DFT results

Crystal  Symmetry  System  Method  Remark  Result  experiment
Ga4SnS7  Pc  -  r2SCANh  -  E_form -0.80 eV atom⁻¹  -
EuCdGeS4  Ama2  -  optB86b-vdW  -  E_form -1.03 eV atom⁻¹  -
LiNb3O8  P21/c  -  BLYP  -  calculated band gap 3.11 eV  band gap = 3.71 eV (powder, diffuse reflectance)
1T-Se2Sn  -  -  B3LYP  it relaxed far from the starting structure  unit-cell edge length a 3.909 Å; length of lattice vector c 10.853 Å  a = 3.81, c = 6.14 Å (single crystal)
paramelaconite (Cu4O3)  -  -  r2SCANh  in its own antiferromagnetic order  net spin moment 0.00 μ_B/atom  -
anti-NiAs-type CrH  -  -  vdW-DF2  -  elastic stiffness coefficient c33 394 GPa; elastic stiffness coefficient c44 152 GPa; elastic stiffness coefficient c66 111 GPa  -
CoTiO3  R-3  on the r2SCAN+U structure  HISS  -  calculated band gap 4.71 eV  band gap = 2.88 eV (powder, diffuse reflectance)
alpha′-NaO5V2  -  -  BLYP  in its own antiferromagnetic order  net spin moment 0.00 μ_B/atom  -
rock-salt SeSr  -  -  AM05  -  unit-cell edge length a 6.228 Å  a = 6.23 Å (diffraction)
tellurantimony (Sb2Te3)  -  -  HSEsol  -  bulk modulus K 31 GPa  bulk modulus = 36.1 GPa (alpha, rhombohedral, powder, equation of state from earlier experiments)
Cr2N  P-31m  -  rVV10  -  μ_spin(Cr) 0.91 μ_B  -
Sr-åkermanite (MgO7Si2Sr2)  -  at the r2SCAN geometry  G0W0 and the Bethe-Salpeter equation, for the lowest exciton, which may be dark or indirect  estimated for the indirect exciton, with the direct one at 7.21 eV  calculated optical bandgap (Eg^opt) 6.88 eV  optical gap = 7.0 eV (roughly, between 10 K and room temperature, from the excitation spectra of Eu²⁺)